[DFT (r2SCAN)] ferroelectric lithium niobate [R3c, no. 161]: calculated smallest direct gap = 4.065 eV [lab value: smallest direct gap = 3.8 eV (single crystal, optical absorption)]
[DFT-PBE] CuPt-type In0.5Ga0.5P(11-20) slab, 6.0 Å film: calculated smallest direct gap = 0.723 eV [lab value: bulk In0.5Ga0.5P (CuPt-ordered, R3m): band gap = 1.85 eV (298 K, ordered alloy, smallest gap observed)]
[DFT-PBE] ordered Hf0.5Ti0.5O2(100) slab [C2/m, no. 12], 5.1 Å film: calculated smallest direct gap = 2.974 eV
[PBE0@PBE] KO4I(001) slab [I41/a, no. 88], 6.5 Å film: calculated smallest direct gap = 5.492 eV
[PBE+D3(BJ)] orthorhombic lead(II) oxide: calculated smallest direct gap = 2.199 eV [lab value: PbO (P4/nmm): smallest direct gap = 2.84 eV (300 K, optical absorption)]
[HSE03] GeSb2Se4 [R3m]: calculated smallest direct gap = 0.296 eV
[HSE06@PBE] Mg3SSeTe(11-20) slab [P3m1, no. 156], 8.5 Å film: calculated smallest direct gap = 3.123 eV
[r2SCAN+D3(BJ)] PbF2 (lead fluoride) [P41212, no. 92], (001) slab, 10.0 Å film: calculated smallest direct gap = 4.498 eV [lab value: bulk PbF2 (CaF2 type, Fm-3m): band gap = 5.0 eV (approximate)]